Within HSE12, LaIr in C2/m, No. 12 is found to have a calculated energy gap of 0.00 eV. Within DFT-HSE06, Ge3Se4O2 in P1 is found to have a calculated energy gap of 2.23 eV. SrTe in P6₃/mmc, No. 194 was studied in revPBE0, where its calculated energy gap equals 3.35 eV. As measured, SrTe (Fm-3m) has a smallest direct gap of 3.6 eV (optical spectroscopy). Within r2SCAN+SOC, Pt₅SnSi in P4/mmm, No. 123 is found to have a calculated energy gap of 0.00 eV.